{"formula": "magnesium tin nitride (MgSnN2)", "sg": "P-4m2, No. 115", "experimental value": "MgSnN2 (alloy, Fm-3m): band gap 2.3 eV", "xc": "HSE06", "calculated minimum direct band gap [eV]": 2.02, "calculated band gap with SOC [eV]": 2.01}
{"formula": "BaSrCu2TeSeF2", "sg": "P4/nmm, No. 129", "xc": "HSE06", "calculated minimum direct band gap [eV]": 2.17, "theoretical density [g/cm^3]": 5.94}
{"formula": "orthorhombic antiperovskite Ca3SiO", "sg": "Pnma, No. 62", "experimental value": "band gap 0.87 eV (powder, diffuse reflectance)", "xc": "HSE06", "calculated minimum direct band gap [eV]": 0.64, "theoretical density [g/cm^3]": 2.62, "decomposition energy (negative if stable) [meV per atom]": -17}
{"formula": "Ba2Sc2O5", "sg": "Pbcm, No. 57", "xc": "HSE06", "calculated minimum direct band gap [eV]": 4.18, "calculated band gap with SOC [eV]": 4.17}
{"formula": "ordered Ga0.5Al0.5N", "sg": "Pna21, No. 33", "xc": "HSE06", "calculated minimum direct band gap [eV]": 4.40}
{"formula": "InGa5(OH)6F12", "sg": "P-3, No. 147", "xc": "HSE06", "calculated minimum direct band gap [eV]": 5.39, "calculated band gap with SOC [eV]": 5.38}
{"formula": "RbSiH2F3", "sg": "R3m", "xc": "HSE06", "calculated minimum direct band gap [eV]": 7.83}
{"formula": "Al2PuN3", "sg": "Cmc21, No. 36", "xc": "HSE06", "calculated minimum direct band gap [eV]": 1.71}
{"formula": "Na6O(SO4)2", "sg": "Fm-3m, No. 225", "xc": "PBEsol", "calculated minimum direct band gap [eV]": 3.15}
{"formula": "TiOF2·2H2O", "sg": "P21, No. 4", "xc": "HSE06", "calculated minimum direct band gap [eV]": 4.76}
{"formula": "Sn5O8", "sg": "P21/c, No. 14", "xc": "HSE06", "calculated minimum direct band gap [eV]": 2.27}
{"formula": "Li2BiAsS4", "sg": "P21, No. 4", "xc": "HSE06", "calculated minimum direct band gap [eV]": 2.41}
{"formula": "CeThO4", "sg": "Pmmn, No. 59", "xc": "HSE06", "calculated minimum direct band gap [eV]": 3.58}
{"formula": "ordered CuIn0.5Ga2.5As2S2", "sg": "P-4m2, No. 115", "xc": "r2SCAN", "calculated minimum direct band gap [eV]": 0.40}
{"formula": "zircon-type LuVO4", "sg": "I41/amd", "experimental value": "band gap 3.8 eV (single crystal)", "xc": "r2SCAN", "calculated minimum direct band gap [eV]": 3.32}
{"formula": "GeS", "sg": "Ama2", "experimental value": "GeS (Pnma): smallest direct gap 1.6 eV (single crystal, room-temperature absorption), band gap 1.59 eV (single crystal, room-temperature absorption)", "xc": "HSE06", "calculated minimum direct band gap [eV]": 1.83, "calculated band gap with SOC [eV]": 0.82}
{"formula": "perovskite strontium germanate", "experimental value": "smallest direct gap 3.5 eV (cubic perovskite)", "xc": "HSE06", "calculated minimum direct band gap [eV]": 2.73}
{"formula": "KMnS2", "sg": "C2/m, No. 12", "xc": "HSE06", "calculated minimum direct band gap [eV]": 2.31}
{"formula": "Ag2Zn3SiO6", "sg": "P31m", "xc": "HSE06", "calculated minimum direct band gap [eV]": 1.86, "calculated band gap with SOC [eV]": 1.46, "theoretical density [g/cm^3]": 5.77, "decomposition energy (negative if stable) [meV per atom]": 89}
{"formula": "ferric arsenate (FeAsO4)", "sg": "Pnma, No. 62", "xc": "r2SCAN+U+rVV10", "calculated minimum direct band gap [eV]": 2.81}
{"formula": "molybdenum trioxide (MoO3)", "sg": "R3c, No. 161", "experimental value": "MoO3 (orthorhombic alpha-MoO3, Pnma): smallest direct gap 3.2 eV (nanostructure, diffuse reflectance spectroscopy)", "xc": "HSE06", "calculated minimum direct band gap [eV]": 3.74}
{"formula": "lead sulfide (PbS)", "sg": "Pnma, No. 62", "experimental value": "PbS (rocksalt, Fm-3m): smallest direct gap 0.41 eV (300 K)", "xc": "HSE06", "calculated minimum direct band gap [eV]": 1.75}
{"formula": "ordered AgAu2Ga1.5Al1.5O6", "sg": "Pc, No. 7", "xc": "HSE06", "calculated minimum direct band gap [eV]": 2.56, "calculated band gap with SOC [eV]": 2.25, "theoretical density [g/cm^3]": 7.30, "decomposition energy (negative if stable) [meV per atom]": 171}
{"formula": "Cd2ZnSe3", "sg": "Cc, No. 9", "experimental value": "Cd2ZnSe3 (alloy, P63mc): band gap 1.99 eV (295 K, photoluminescence)", "xc": "HSE06", "calculated minimum direct band gap [eV]": 1.69, "calculated band gap with SOC [eV]": 1.55, "theoretical density [g/cm^3]": 5.43, "decomposition energy (negative if stable) [meV per atom]": 7}
{"formula": "zinc hexafluorosilicate (ZnSiF6)", "sg": "R-3, No. 148", "xc": "HSE06", "calculated minimum direct band gap [eV]": 8.85}
{"formula": "Hg5Cd5Te2Se2S6", "sg": "I-4", "xc": "HSE06", "calculated minimum direct band gap [eV]": 0.89}
{"formula": "LaZnAsO", "sg": "R-3m", "experimental value": "LaZnAsO (P4/nmm): optical gap 1.5 eV (direct allowed; weak absorption tail below 3 eV, assigned with bulk data and calculations, optical absorption); LaZnAsO (tetragonal ZrCuSiAs-type, P4/nmm): band gap 1.5 eV (quoted from earlier work)", "xc": "HSE06", "calculated minimum direct band gap [eV]": 1.69, "calculated band gap with SOC [eV]": 1.59, "theoretical density [g/cm^3]": 6.28, "decomposition energy (negative if stable) [meV per atom]": 26}
{"formula": "CaCdTe2", "sg": "R-3m, No. 166", "xc": "HSE06", "calculated minimum direct band gap [eV]": 2.11, "calculated band gap with SOC [eV]": 1.17}
{"formula": "Hg3Cd5P16", "sg": "P1", "xc": "HSE06", "calculated minimum direct band gap [eV]": 1.07, "calculated band gap with SOC [eV]": 1.08}
{"formula": "FrMgSb", "sg": "P4/nmm, No. 129", "xc": "HSE06", "calculated minimum direct band gap [eV]": 1.42, "calculated band gap with SOC [eV]": 1.12}
{"formula": "α-NbO2", "sg": "I41/a", "xc": "HSE06", "calculated minimum direct band gap [eV]": 1.64}
{"formula": "TaSbO4", "sg": "Cc, No. 9", "experimental value": "TaSbO4 (phase not stated): band gap 3.7 eV (powder); TaSbO4 (Pna21): band gap 3.7 eV (powder, diffuse reflectance)", "xc": "HSE06", "calculated minimum direct band gap [eV]": 3.91, "calculated band gap with SOC [eV]": 3.78}